DFT results

compound & space group & functional & maximum atom-resolved spin moment [μ_B] & measured \\
\hline
CrSBr & Pmmn & DFT-LDA & 2.790 & ordered moment = 3.09 μB (orthorhombic FeOCl-type, for Cr, 1.8 K, neutron powder diffraction) \\